DFT results

* trigonal AlInN2 (P3m1): HSE06 calculated bandgap 2.17 eV; vs measured: Al0.5In0.5N (alloy, wurtzite, P63mc): optical gap = 2.56 eV (film, sputtered on sapphire, degenerate n-type 10^20-10^21 cm-3, Burstein-Moss shifted)
* Pt2In (P63/mmc), +1% biaxial strain in the (0001) plane: LDA calculated bandgap 0.00 eV
* CaSc2FeSe6 (R-3): HSE06 calculated bandgap 0.00 eV
* rhombohedral Co4RhS8V (R3m): PBEsol calculated bandgap 0.00 eV
* orthorhombic O8U3 (Cmmm), C222 before optimization: HSE12s (remark: doubtful) calculated bandgap 2.38 eV; vs measured: O8U3 (Amm2): band gap = 1.89 eV (film, UV-vis spectroscopy)
* C9H7P3 (P-1), -1% biaxial strain in the (001) plane: PBEsol+D3 calculated bandgap 1.35 eV
* LiSbO3 (R-3c): r²SCANh calculated bandgap 3.69 eV
* monoclinic Br6CdGe2 (C2/m): LDA calculated bandgap 2.28 eV
* monoclinic Sb4Sr (P2_1/c): r2SCAN calculated bandgap 0.63 eV
* L21 CuNi2Sn, ε = +3% along [110], all other strain components zero: HSE03 calculated bandgap 0.00 eV
* tetragonal C2Cr2N3Zr3 (I4mm): HSE06 calculated bandgap 0.00 eV
* monoclinic BiSSn (C2/m), P = 3 GPa: r2SCAN calculated bandgap 0.00 eV
* cubic LiPdTlZr (P-43m): AM05 calculated bandgap 0.00 eV
* monoclinic As3Lu6P2Sb (Cm): HSE06 calculated bandgap 0.00 eV
* monoclinic Mo3Se6TaTe2 (Cm): HISS calculated bandgap 0.00 eV
* rhombohedral CdSe2Sn4Te3 (R3m), constrained to the Pb4CdSe2Te3 lattice: PBEsol (remark: doubtful: the gap is so narrow that the bands may be crossed or inverted) calculated bandgap 0.12 eV